First-principles data

- Cu2Hg2In2TeS5 (P1): DFT-r2SCAN average distance from S to its 4 nearest neighbors 2.484 Å
- zircon-type O4ScV (I41/amd): DFT-PBEsol maximum zone-centre phonon frequency ω_max of the modelled cell 921.8 1/cm
- AlInNi2Pt2Ti2 (P-4m2), +1% uniaxial strain along [001]: DFT-r2SCAN atomic volume 14.7 Å^3/atom
- CsCl-type LuZn: DFT-PBEsol atomic volume 20.3 Å^3/atom; vs experiment: volume 21.27 Å³/atom (diffraction)
- MgCd3O4 (I4/mmm): DFT-r2SCAN D_calc 7.140 g/cc, mean nearest-neighbor separation 2.227 Å, unit-cell edge length a 4.609 Å, c lattice constant 9.319 Å, mean bond length between the Cd site and its 6 nearest neighbours 2.345 Å
- As3Ga6P2Sb (P3m1): PET-MAD-S 1.6 (machine-learned potential) heat of formation -0.39 eV per atom
- CoRuTa (P63/mmc), at 3 GPa: DFT (LDA) atomic volume 13.0 Å^3/atom
- AlCa4Ga3O10 (Fmm2): DFT-PBEsol electron band mass 0.33 m₀
- Ge5SiSn4 (R3m): PBEsol+SOC average DOS within approximately ±0.2 eV of the Fermi level 0.108 states/eV per atom
- alpha-SSn (Pnma), -3% biaxial strain in the (001) plane: HISS lowest optical phonon frequency at Γ (imaginary shown as negative) 46.11 1/cm
- BaSrAgBi (F-43m): MACE-MPA-0 (machine-learned potential) speed of sound (longitudinal, polycrystalline) 2.582 km/s, polycrystalline shear wave velocity 1.423 km/s, Debye temperature Θ_D from the average sound velocity 142.9 K
- B2CaGeO6 (R-3): DFT-HSE06 calculated E_g (direct) 6.966 eV
- C2InTi4Zn (P-6m2): rVV10+U average DOS within approximately ±0.2 eV of the Fermi level 0.585 states/eV per atom
- Ge2NiYZn (F222): DFT-r2SCAN atomic volume 16.8 Å^3/atom
- MgPb2SnSe4 (C2/m), at 3 GPa: MACE-MPA-0 (machine-learned potential) (remark: without LO-TO splitting) highest phonon wavenumber at q = 0 (without LO–TO splitting) 201 1/cm
- F6Li2Sn (P-31m): DFT-r2SCAN total (electronic + ionic) dielectric constant 6.6
- Au3CuHf2 (P4mm): MACE-MPA-0 (machine-learned potential) atomic volume 17.8 Å^3/atom
- Hg2Mg2P4Sr3 (P-3m1): DFT-r2SCAN D_calc 5.106 g/cc, mean nearest-neighbor separation 2.773 Å, unit-cell edge length a 4.336 Å, c lattice constant 16.71 Å, mean bond length between the Hg site and its 3 nearest neighbours 2.631 Å
- YPt (P63/mmc): MACE-MPA-0 (machine-learned potential) heat of formation -1.19 eV per atom; vs experiment: YPt (Pnma): formation enthalpy -208 kJ/mol, or -1.078 eV/atom (powder, direct synthesis calorimetry at 1473 K)
- bismuthinite (Bi2S3) (Pnma), +0.75% biaxial strain in the (100) plane: evGW0@r2SCAN calculated E_g (direct) 1.972 eV; vs experiment: Bi2S3 (Pnma): smallest direct gap 1.7 eV (electrodeposited film)
- NbRhZr2 (P4/mmm): SCAN atomic volume 18.7 Å^3/atom
- CdMgS3Zn (R3m), +2% uniaxial strain along [11-20]: DFT-PBEsol strain energy 1.552 meV atom⁻¹, σ (uniaxial, tension positive) 1.118 GPa
- Na (Im-3m), -2.25% biaxial strain in the (111) plane: r2SCAN+D3(BJ)-ATM average DOS within approximately ±0.2 eV of the Fermi level 0.428 states/eV per atom, average band velocity magnitude at E_F 11.33 10⁵ m/s, orientationally averaged unscreened plasma frequency 6.287 eV, in-plane Drude plasma frequency 6.295 eV, Drude plasma frequency for light polarized along c 6.271 eV, directionally averaged resistivity–mean free path product 13.70 10⁻¹⁶ Ω m²; vs experiment: unstrained Na (Im-3m): plasma energy 5.7 eV (by fitting optical data), plasma energy 5.7 eV (Drude fit to optical data)
- ZnGa3Ge4 (Imm2): PET-OMAD-S (machine-learned potential) (remark: doubtful: it relaxed to a cell whose proportions differ from the given one's by over 8%) bulk modulus K 61 GPa
- GaIn3Sb4 (Pm): PET-MAD-S 1.6+D3(BJ) (machine-learned potential) VRH shear modulus G 22.16 GPa, polycrystalline Young's modulus (Hill) 57.14 GPa, Hill-averaged Poisson ratio 0.289, hardness (Vickers, empirical estimate) 3.346 GPa, speed of sound (longitudinal, polycrystalline) 3.624 km/s, polycrystalline shear wave velocity 1.974 km/s
- Al2InN3 (I-4m2), at 10 GPa: DFT-r2SCAN atomic volume 11.4 Å^3/atom
- Ba3MgO (Pm-3m): DFT (LDA) bulk modulus K 37 GPa
- CaLi2Zn2 (I4/mmm): DFT-HSE06 (remark: without LO-TO splitting) highest phonon wavenumber at q = 0 (without LO–TO splitting) 352 1/cm
- Ga2Si2Y (P-3m1): PET-OMat-S (machine-learned potential) VRH shear modulus G 39.87 GPa, polycrystalline Young's modulus (Hill) 98.35 GPa, single-crystal elastic constant C11 115.8 GPa, single-crystal elastic constant C12 44.21 GPa, single-crystal elastic constant C13 39.85 GPa, single-crystal elastic constant C33 82.49 GPa
- NiCu3Ag2 (P-3m1): EAM (force field) VRH shear modulus G 30.87 GPa, polycrystalline Young's modulus (Hill) 85.02 GPa, single-crystal elastic constant C11 161.6 GPa, single-crystal elastic constant C12 89.28 GPa, single-crystal elastic constant C13 84.25 GPa, single-crystal elastic constant C33 200.9 GPa
- YGa6AlN8 (P-42m): PET-OMAD-S (machine-learned potential) heat of formation -0.78 eV per atom
- CoGePt (F-43m), on the lattice of RhPtGe: DFT-PBEsol (remark: without LO-TO splitting) highest phonon wavenumber at q = 0 (without LO–TO splitting) 225 1/cm